Simulation summary

Within MACE-MPA-0 (machine-learned potential), ZrGaAl (space group P4/nmm, no. 129) is found to have a volume per atom of 17.9 A^3/atom.

Within DFT-r2SCAN, Ir4Cu3 (space group R3) (at 10 GPa) is found to have a volume per atom of 12.8 A^3/atom.

LaPt4Al3 (space group R-3m, no. 166) ((11-20)-plane biaxial strain: +0.75%) was studied in DFT-HSE06, where its volume per atom equals 17.8 A^3/atom.

Experiment gives Ba3SrTa2O9 (P63/mmc) a volume of 16.34 Å³/atom (diffraction). Ba3SrTa2O9 (space group P-3m1, no. 164) was studied in DFT-PBEsol, where its volume per atom equals 15.4 A^3/atom.

Within DFT (LDA), CaYSn2 (space group P4/mmm, no. 123) is found to have a volume per atom of 25.4 A^3/atom.

Within SCAN, Na2SrSbH (space group P4/mmm, no. 123) is found to have a volume per atom of 23.7 A^3/atom.

lithium strontium orthosilicate (space group I-42m, no. 121) was studied in MS2, where its volume per atom equals 11.1 A^3/atom.

Within optPBE-vdW, CaCsSCl (space group R3m, no. 160) is found to have a volume per atom of 31.3 A^3/atom.

SnGe4Si (space group Imm2) (at 4.5 GPa) was studied in DFT (LDA), where its volume per atom equals 21.9 A^3/atom.

Within DFT-HSE06, In3AlBi4 (space group Pm) is found to have a volume per atom of 36.7 A^3/atom.

Within SevenNet-l3i5 (machine-learned potential), YCuSnSe2S (space group Cc, no. 9) ((100)-plane biaxial strain: +1.2%) is found to have a volume per atom of 24.5 A^3/atom.

Pd5AuAg2 (space group P2/m, no. 10) was studied in DFT-r2SCAN, where its volume per atom equals 15.8 A^3/atom.

Within OFR2, CaScP (space group P4/nmm, no. 129) is found to have a volume per atom of 21.6 A^3/atom.

Within SCAN, KNbTe2 (space group P-6m2, no. 187) is found to have a volume per atom of 27.9 A^3/atom.

GdIr3Pt2 (space group Cmmm) was studied in DFT-PBEsol, where its volume per atom equals 17.3 A^3/atom.

When unstrained ZnTe (P63mc) is measured, the volume is 27.59 Å³/atom (diffraction). Within vdW-DF3-opt1, wurtzite zinc telluride ((10-10)-plane biaxial strain: -2.4%) is found to have a volume per atom of 27.4 A^3/atom.

C3BrN (space group P21/m) (at 3 GPa) was studied in r²SCAN+D3(BJ), where its volume per atom equals 15.6 A^3/atom.

In experiments on TiS2 (C2/m), the volume is 39.12 Å³/atom (diffraction). titanium disulphide (space group P4_2/mnm, no. 136) was studied in GFN1-xTB (tight binding) (remark: doubtful: it relaxed to a cell whose proportions differ from the given one's by over 8%), where its volume per atom equals 18.2 A^3/atom.

Mg4ZnS4Te (space group Imm2) was studied in GAM, where its volume per atom equals 24.6 A^3/atom.

InCdSb (space group P63mc) was studied in PET-MAD-S 1.6 (machine-learned potential), where its volume per atom equals 28.0 A^3/atom.

Within AM05, Ca2Mg2Au4AlGa (space group C222) is found to have a volume per atom of 20.8 A^3/atom.

ZrSn2Se6 (space group C2/m) was studied in r²SCAN+D3(BJ)-ATM+SOC, where its volume per atom equals 26.5 A^3/atom.

Zr2WTa3 (space group R-3m, no. 166) was studied in DFT-PBEsol, where its volume per atom equals 19.3 A^3/atom.

CsKCd2Cl4Br2 (space group I4/mmm, no. 139) was studied in r²SCAN+D4, where its volume per atom equals 29.9 A^3/atom.